Computed values

Task: estimate the optB86b-vdW result for ordered CaAlSi₀.₅Ge₀.₅O₄F (space group C2, No. 5).
Answer: mean electron mass 0.48 m_e

Task: estimate the MS-B86bl result for Sb incorporated on the Mo sublattice in D019 MoCo₃ (space group P6₃/mmc, No. 194) (1 out of 6) (remark: doubtful: it includes the strain energy of another functional's geometry).
Answer: substitution energy 0.47 eV

Q: What does optB88-vdW give for ZnInNO(010) (space group Pmc2₁, No. 26) (11.6 Å thick) (remark: doubtful: it includes the strain energy of another functional's geometry)?
A: The surface energy is 1.80 J/m2.

Task: estimate the r²SCAN result for As substituting for Te (site 1 of 2) in CsLaTe2 (space group R3m) (1 in 14).
Answer: lattice constant a 4.719 Å, lattice constant c 27.12 Å, mean distance from the doped site to its 3 nearest neighbours 3.005 Å and change in volume per atom -1.141 %

Task: estimate the GGA-PBEsol result for P substituting for O in Sr3CaIrO6 (space group R-3c) (1 in 24).
Answer: substitution energy 4.98 eV

Q: What does PET-OMAD-S+D3(BJ) (machine-learned potential) give for InAlS₂Se (space group Cmc2₁, No. 36)?
A: The shear modulus (Hill average) is 20.65 GPa, the Young's modulus (Hill average) is 51.89 GPa and the Poisson's ratio (Hill average) is 0.257.

Task: estimate the r²SCAN result for LaY₄ (space group R3̄m, No. 166).
Answer: lattice constant a 3.642 Å and lattice constant c 44.30 Å

Task: estimate the r²SCAN result for rock-salt strontium polonide(110) (11.9 Å thick).
Answer: ionization energy 4.07 eV

Q: What does GGA-PBEsol give for MoIr6Ga (space group P4/mmm)?
A: The bulk modulus is 334 GPa.

Task: estimate the r²SCAN+rVV10 result for Sb incorporated on the Os sublattice in osmium(IV) bromide (space group Cmmm, No. 65) (1 out of 6) (remark: doubtful: the moment doesn't fit the electron count, so bands are partly filled on this k-mesh).
Answer: net spin moment of the cell 2.332 μB and largest spin moment on one atom 1.425 μB

Task: estimate the PET-MAD-S 1.6 (machine-learned potential) result for MgSc₂Pd₄Sn(112̄0) (space group R3̄m, No. 166) (4.6 Å thick).
Answer: surface energy 1.21 J/m2

Task: estimate the HSE03 result for the (010) surface of Ba3Au3Ag2 (space group Cmcm) (11.6 Å film).
Answer: calculated band gap 0.00 eV

Q: What does r²SCAN+D3(BJ)-ATM give for Cd incorporated on the Ca sublattice in Ca₂RhAgN (space group P4/mmm, No. 123) (1 out of 12)?
A: The density of states within about 0.4 eV of the Fermi level is 0.358 states/eV per atom.

Task: estimate the HSE result for MoPt₃ (space group P6₃/mmc, No. 194) (remark: doubtful: it includes the strain energy of another functional's geometry).
Answer: energy of formation -0.27 eV/atom

Task: estimate the MVS result for Ge incorporated on the Ga sublattice in ordered Ga₀.₂₅Al₀.₇₅Sb (space group P3m1, No. 156) (1 out of 4).
Answer: calculated widest gap near the Fermi level 0.684 eV and calculated gap between filled and empty levels 0.000 eV

Q: What does r²SCAN give for La₄PtSeS₂ (space group P2/m, No. 10)?
A: The density of states within about 0.4 eV of the Fermi level is 0.651 states/eV per atom.

Task: estimate the r²SCAN+D3(BJ)-ATM result for BaMgBiF (space group P4/nmm, No. 129).
Answer: hole mass (harmonic mean over directions) 0.396 m_e

Q: What does r²SCAN+D4 give for SrZn₂InGa(100) (space group Imm2, No. 44) (8.7 Å thick) (remark: doubtful: the cell isn't fully relaxed)?
A: The density of states within about 0.2 eV of the Fermi level is 0.404 states/eV per atom.

Q: What does r²SCAN-L give for ordered In₀.₂₅Ga₀.₃₇₅Al₀.₃₇₅As (space group R3m, No. 160) (remark: doubtful: it includes the strain energy of another functional's geometry)?
A: The energy of formation is -0.45 eV/atom.

Q: What does MS2 give for SiGeS4 (space group I41/a) (remark: doubtful: it includes the strain energy of another functional's geometry)?
A: The energy of formation is -0.51 eV/atom.

Task: estimate the vdW-DF-cx result for Rb₄RhO₄ (space group C2/m, No. 12).
Answer: calculated band gap 0.45 eV

Task: estimate the vdW-DF3-opt1 result for a slab cut parallel to the (100) plane of HfNbPd (ca. 8 Å thick, in the ordered crystal's own setting).
Answer: work function 3.94 eV

Task: estimate the GGA-PBEsol result for Ru incorporated on the Ga sublattice in ordered In₀.₂₅Ga₀.₂₅Al₀.₅P (space group Pmm2, No. 25) (1 out of 4) (remark: doubtful: the moment doesn't fit the electron count, so bands are partly filled on this k-mesh).
Answer: net spin moment of the cell 0.778 μB and largest spin moment on one atom 0.270 μB

Task: estimate the GGA-PBEsol result for GdNiAl (space group P6̄2m, No. 189).
Answer: lattice constant a 6.927 Å, lattice constant c 3.856 Å, density 7.554 g/cm³, mean distance to the nearest neighbour 2.669 Å and shortest distance between two atoms 2.521 Å
Measurements on it find a = 7.013, c = 3.914 Å (polycrystal, powder X-ray diffraction).